[DD-RSH-CAM] LiBO2 (Pna21): calculated DD-RSH-CAM band gap = 12.46 eV; vs observed: LiBO2 (P21/c): optical gap = 7.56 eV (vacuum-UV transmission cutoff)